Computed values

Ag₄CuNi₄ (space group C2/m); DFT-PBEsol; average DOS within approximately ±0.4 eV of the Fermi level 1.032 states/eV per atom; spin polarisation near the Fermi level -39.26 %; largest local spin magnetic moment μ_spin 0.451 μ_B; mixing enthalpy with respect to C2/m Ag₄Cu₅ and C2/m Ag₄Ni₅ 11.28 meV/atom
Pb₇S₃Se₃Te (space group Cm); DFT-HSE06; lattice parameter a 7.508 Å; unit-cell parameter b 4.335 Å; cell parameter along the c axis 24.92 Å
Mo₅Pt₄ (space group I4/mmm), (110) surface plane, slab thickness = 5.9 Å; MEAM (force field); E_surf 2.37 J/m2
HfZrTi₂As₂ (space group I4mm), (100) surface plane, slab thickness = 3.7 Å; r2SCAN+SOC; work function φ 3.78 eV
CaZn₂Al₂ (space group Cmme), Al-site Tl (Tl_Al) (5-fold site), 1 in every 12 substituted; DFT (LDA) (remark: doubtful: it includes the strain energy of another functional's geometry); ΔE_sub 0.31 eV
LaCoSb₂ (space group P4/nmm), (101) surface plane, slab thickness = 11.9 Å; WC; average DOS within approximately ±0.2 eV of the Fermi level 0.611 states/eV per atom; spin polarisation near the Fermi level 2.35 %; largest local spin magnetic moment μ_spin 0.978 μ_B
UPtGa (space group P-62m); SOGGA; formation energy -0.52 eV/atom
ZrTi₂NiSi₄ (space group Pm); HISS+SOC; average DOS within approximately ±0.4 eV of the Fermi level 0.357 states/eV per atom
Sc₂InN₃ (space group Pmmn), (010) surface plane, slab thickness = 9.1 Å; DFT-r2SCAN; ionization potential (IP) 4.02 eV
MgAg₅Bi₂Se₈ (space group P4̄2m), middle pair; DFT-HSE06 (remark: doubtful: it includes the strain energy of another functional's geometry); pair interaction energy (negative = attractive) -0.064 eV
TiBi2 (space group Fddd); DFT-r2SCAN; cell volume per atom 24.3 Å³ per atom
BaCuAuP₄ (space group Fdd2); r2SCAN0; calculated band gap Eg 1.64 eV
Cd₃Sn₃WO₁₂ (space group R3), neutral Cd vacancy (V_Cd), 38-site supercell, all Δμ = 0 relative to the elemental phases; vdW-DF2 (remark: doubtful: it includes the strain energy of another functional's geometry); defect formation energy 5.35 eV
calcium orthovanadate (Ca₃V₂O₈) (space group C2/m), Ca-site Pd (Pd_Ca) (site 1 of 2), 1 in every 12 substituted; DFT-HSE06 (remark: doubtful: the cell's symmetry or starting geometry may have kept it from a lower structure); calculated maximum gap around the Fermi energy 2.817 eV; calculated occupied-unoccupied gap 2.817 eV [experiment: undoped Ca3V2O8 (R3c): optical gap 3.5 eV (fundamental absorption boundary, optical absorption)]
GST124 (GeSb₂Te₄) (space group R3m), Sb-site Pd (Pd_Sb) (site 2 of 2), 1 in every 8 substituted; r2SCAN+rVV10; lattice parameter a 4.177 Å; cell parameter along the c axis 42.27 Å; average nearest-neighbor distance at the 6-coordinate dopant site 2.840 Å; change in cell volume per atom -3.510 %
RbNiInCl6 (space group P312), (11-20) surface, 9.5 Å film; SOGGA; ionization potential (IP) 6.28 eV
Ba2PoMnO6 (space group Fm-3m); r2SCAN+rVV10 (remark: not the ground state; doubtful); electron effective mass 0.31 m_0
ordered GaAs₀.₂₅Sb₀.₇₅ (space group Cm), neutral Ga vacancy (V_Ga) (site 3 of 6), simulation box of 32 atoms; DFT-PBEsol; calculated occupied-unoccupied gap 0.000 eV
MoWCo₄Ni₂ (space group Cmmm); DFT-HSE06; average DOS within approximately ±0.4 eV of the Fermi level 0.579 states/eV per atom; arithmetic mean of the Voigt and Reuss shear moduli 138.7 GPa; Hill-averaged Young's modulus 359.5 GPa; maximum phonon frequency at Γ (simulation cell) 274.6 1/cm; mixing enthalpy with respect to I4/mmm WCo₂Ni and I4/mmm MoCo₂Ni 0.128 meV/atom; Voigt-Reuss-Hill Poisson ratio ν_VRH 0.296
MnFeCo₆Ga₄ (space group I4/mmm); MS2 (remark: doubtful: it includes the strain energy of another functional's geometry); formation energy -0.32 eV/atom
MnCo4Ni8 (space group C2/m); MEAM (force field); lowest ω_opt(Γ) (< 0 if imaginary) 92.55 1/cm
stannite Cu₂ZnSiTe₄ (space group I4̄2m), Si-site Ag (Ag_Si), 1 in every 5 substituted; r2SCAN+rVV10; ΔE_sub 0.77 eV
MnZnF4 (space group P21/c), (010) surface, 4.8 Å film; DFT-PBEsol (remark: not the ground state); ionization potential (IP) 5.84 eV
AgCu₃ (space group Imma); DFT-PBEsol; average DOS within approximately ±0.2 eV of the Fermi level 0.287 states/eV per atom
Ge₃Si₂C (space group P3m1), (112̄0) surface plane, slab thickness = 7.4 Å; DFT-PBEsol; average distance from each atom to its closest neighbor 2.166 Å; geometric slab thickness excluding atomic radii 6.758 Å; minimum interatomic distance 1.895 Å
Ca2CuO3 (space group Immm); DFT-r2SCAN; lattice parameter a 3.248 Å; unit-cell parameter b 3.786 Å; cell parameter along the c axis 12.09 Å [experiment: a = 3.259, b = 3.779, c = 12.239 Å (diffraction, on the paper's own axes)]
Ta₈Nb₃ (space group C2/m), (001) surface plane, slab thickness = 10.9 Å; HISS (remark: doubtful: it includes the strain energy of another functional's geometry); E_surf 3.07 J/m2
SrCu₄As₂ (space group P4₂/mnm), Cu-site Mg (Mg_Cu), 1 in every 16 substituted; DFT-r2SCAN; average DOS within approximately ±0.4 eV of the Fermi level 0.220 states/eV per atom
ordered CaGa₀.₅Al₀.₅ (space group Cmcm); rev-vdW-DF2; average DOS within approximately ±0.4 eV of the Fermi level 0.611 states/eV per atom
Y₄Ir₂Pd (space group C2/m); DFT (LDA); average DOS within approximately ±0.4 eV of the Fermi level 0.544 states/eV per atom
σ-nickel pyrophosphate (space group P2₁/c), (010) surface plane, slab thickness = 14.7 Å; DFT-PBEsol (remark: not the ground state); ionization potential (IP) 6.46 eV
MgAu2AgAl2 (space group P-3m1); HSE12; average DOS within approximately ±0.2 eV of the Fermi level 0.197 states/eV per atom